DFT results

* Sb4 Ta5 (space group No. 87), neutral V_Ta (12-fold site), 27-atom cell: HSEsol density of states within about 0.4 eV of the Fermi energy 0.383 states/eV per atom
* Ba3 Ga2 Ge2 (space group No. 71), (010)-oriented surface, 5.0 Å film: r2SCAN γ_surf 0.71 J m⁻²
* In2 Mo1 O8 Sn1 (space group No. 65), neutral Mo_In, 24-atom cell: HSE06 (remark: doubtful) theoretical largest energy gap near the Fermi level 1.443 eV
* Bi2 Sb2 Te3 (space group No. 166), (11-20)-oriented surface, 8.7 Å film: LDA electron affinity (EA) 4.42 eV
* tetragonal YNbO4: PBEsol theoretical largest energy gap near the Fermi level 3.853 eV, theoretical electronic gap between occupied and empty levels 3.853 eV [experiment: YNbO4 (monoclinic fergusonite, C2/c): band gap 4.56 eV (powder, 300 K, diffuse reflectance)]
* Cs2 F6 Pt1 (space group No. 225), (110)-oriented surface, 9.5 Å film: PET-OMat-S (machine-learned potential) γ_surf 0.13 J m⁻²
* Au2 Mn1 (space group No. 62): r2SCAN+rVV10 density of states within about 0.4 eV of the Fermi energy 0.387 states/eV per atom, highest spin moment of any atom 4.375 μB [experiment: Au2 Mn1 (I4/mmm): ordered moment 3.6 μB (powder, for Mn, 0 K, neutron diffraction)]
* S3 Te2 Zn5 (space group No. 8), neutral Te_Zn (site 2 of 5), 30-atom cell: HSE06 theoretical largest energy gap near the Fermi level 1.381 eV, theoretical electronic gap between occupied and empty levels 1.381 eV
* Mg1 S2 Zn1 (space group No. 156), (11-20)-oriented surface, 3.9 Å film: GW (G0W0 from r2SCAN) theoretical Eg^dir 6.124 eV
* La1 Se1 Te1 Tl1 (space group No. 160), (11-20)-oriented surface, 8.9 Å film: HSE06 electron affinity (EA) 2.61 eV
* ZnMoF6 (space group R-3), (11-20) surface, 5.2 Å film: PBEsol IP 5.74 eV
* La1 Rh1 Sn2 (space group No. 63), (100)-oriented surface, 9.0 Å film: PBEsol density of states within about 0.2 eV of the Fermi energy 0.708 states/eV per atom
* RhPt2Bi4 (space group C2/m), (001) surface, 12.1 Å film: HSE06 (remark: doubtful: it includes the strain energy of another functional's geometry) γ_surf 1.04 J m⁻²
* W2Ir3Zn (space group P4/mmm), Ga substituting for Zn, 1 in 4: r2SCAN substitution energy E_sub -0.46 eV
* C1 Ta1 Zr1 (space group No. 10): r2SCAN+SOC (remark: doubtful: it includes the strain energy of another functional's geometry) formation energy referenced to the P-3m1 phases of Zr2C and Ta2C 46.84 meV per atom
* La3CoGaS7 (space group P63): PBEsol+U highest spin moment of any atom 2.615 μB